Simulation summary

* AlTa3 in #223: DFT-PBEsol mean atomic volume 17 Å³ per atom
* AlInCdO4 in #160, uniaxial [0001] strain of -1.5%: DFT-PBEsol avg. transverse strain ε_T 0.591 %
* Cu3Pd in #47, in the PdNi3 lattice: DFT-PBEsol mean nearest-neighbour distance 2.481 Å, average nearest-neighbor distance at the 12-coordinate Cu site 2.530 Å
* ordered MnNiSi0.5Ge0.5 in #26: DFT-PBE mean atomic volume 12 Å³ per atom
* cobaltous chloride, nanosheet, biaxial strain ε_∥ = +3.6%: DFT-PBEsol net magnetization 1.0 μB per atom
* ScBN2 in #164: rVV10 E_f -0.2 eV per atom
* ordered HfNiGe0.5Si1.5 in #6: DFT (LDA) (remark: doubtful: it includes the strain energy of another functional's geometry) E_f -0.5 eV per atom
* ordered Ca0.5Sr0.5TiO3 in #25, -1.5% (001) biaxial strain: DFT-PBE (remark: doubtful) hole eff. mass (directional harmonic avg.) 1.409 m_e
* cubic Laves phase Ni2Hf: DFT-r2SCAN ν (Hill average) 0.291, aggregate compressional wave velocity V_P 5.132 km s⁻¹, transverse elastic wave velocity in the polycrystal 2.785 km s⁻¹, elastic-constant Debye temperature T_D 388.8 K
* PbTh in #221: r2SCAN+SOC (remark: doubtful) average v_F 2.484 10⁵ m/s
* Ag2PbTe3 in Cc: DFT-PBE calculated energy band gap 0.0 eV
* ordered YSc0.5In0.5N2 in #160, -1.5% (0001) biaxial strain: DFT-PBEsol (remark: without LO-TO splitting) top zone-centre optical mode 603 cm⁻¹
* M'-dysprosium orthotantalate: DFT-PBEsol (remark: not the ground state) highest spin magnetic moment among all atomic sites 4.843 Bohr magnetons
* cubic perovskite caesium cadmium fluoride: DFT-PBE ε_s 10
* iron monoboride in #62, uniaxial [010] strain of -2.4%: WC DOS within ~0.2 eV of E_F 0.744 states/eV per atom, spin polarisation in the vicinity of the Fermi level -75.51 %, highest spin magnetic moment among all atomic sites 1.198 Bohr magnetons; vs experimental value: unstrained FeB (Pnma): ordered moment = 1.1 μB (for Fe, 4 K, magnetisation)
* ordered SnSe0.8Te0.2 in #12, under 0.5 GPa pressure: DFT-r2SCAN mean atomic volume 28 Å³ per atom
* TiSiN2O in #9: SevenNet-0+D3(BJ) (machine-learned potential) (remark: without LO-TO splitting) top zone-centre optical mode 914 cm⁻¹
* barium zirconium trisulfide in #194: DFT (LDA) E_f -1.9 eV per atom
* ordered In0.25Sc0.25Al0.5N in #156: PET-MAD-S 1.6 (machine-learned potential) second-order elastic constant C44 65.57 GPa, ν (Hill average) 0.307, aggregate compressional wave velocity V_P 7.855 km s⁻¹, transverse elastic wave velocity in the polycrystal 4.142 km s⁻¹, elastic-constant Debye temperature T_D 592.0 K
* TaWMo in Fmm2, -1.5% biaxial strain in the (001) plane: DFT-PBE DOS within ~0.2 eV of E_F 0.475 states/eV per atom, average v_F 7.852 10⁵ m/s, energy relative to the unstrained structure 10.05 meV/atom, mean biaxial stress (tension positive) -6.394 GPa
* GaB2N2P in P3m1: DFT-PBEsol mean atomic volume 10 Å³ per atom
* tetragonal germanium(IV) oxide: GW (G0W0 from PBE) calculated smallest valence-to-conduction band gap at the same k-point 4.050 eV; vs experimental value: optical gap = 5.35 eV (rutile, direct-allowed transition)
* vanadium(IV) telluride, nanosheet, biaxial strain ε_∥ = +2%: DFT-r2SCAN (remark: doubtful) net magnetization 0.4 μB per atom
* FeMoB8 in #12, uniaxial [010] strain of -0.75%: DFT-PBE lattice parameter a 7.370 Å, unit cell dimension b 2.984 Å, cell length c 7.284 Å, mass per unit volume 4.993 g/cm^3, mean nearest-neighbour distance 1.809 Å, shortest B–X distance (X in the first shell) 1.719 Å